Benchmark for C6H16F4N2Si (P21)

Volume. Experiment gives 8.25 Å³/atom (120 K, diffraction). Calculations give 7.82 Å³/atom with r2SCAN+rVV10.